DFT results

At the a Pourbaix diagram (r2SCAN, with tabulated energies of ions and oxides) level, PdPtZn2 intermetallic (space group I4/mmm) (pH: 0) shows a thermodynamic driving force for aqueous decomposition at pH 0 and a potential of 0.6 V of 0.93 eV/atom, a proportion of atoms other than O and H forming aqueous or gaseous species at 0.6 V and pH 0 of 50 % and a Pilling–Bedworth ratio for the O-containing solids formed at pH 0 and 0.6 V of 0.0.